Computed values

| Crystal | Symmetry | System | experimental value | Theory | Remark | Highest-frequency Γ mode without LO–TO splitting [cm⁻¹] |
|---|---|---|---|---|---|---|
| strontium calcium zirconium oxide (SrCaZr2O6) | Cmmm | - | - | rigid-ion Morse (force field) | without LO-TO splitting | 880 |
| cesium nitride (CsN2) | I4/mmm | in the unit cell of CsO2 | - | DFT-PBEsol | without LO-TO splitting | 1984 |
| YTaO4 | P-4m2 | - | YTaO4 (C2/c): highest zone-centre phonon 825 cm⁻¹ (powder, Raman at room temperature) | DFT-PBEsol | without LO-TO splitting | 665 |
| cubic calcium titanium oxide | - | - | - | MACE-MPA-0+D3(BJ) (machine-learned potential) | without LO-TO splitting | 587 |
| CdZnAsI | R3m | - | - | DFT (LDA) | without LO-TO splitting | 272 |
| CsCl-type LaZn | - | -3% (111) biaxial strain, out-of-plane dimension fixed | - | DFT (LDA) | without LO-TO splitting | 140 |
| MnFe3 | Pm-3m | +0.5% biaxial strain in the (001) plane | - | DFT-PBE | doubtful; without LO-TO splitting | 205 |
| cubic potassium cadmium trifluoride | - | - | - | DFT-PBE | without LO-TO splitting | 405 |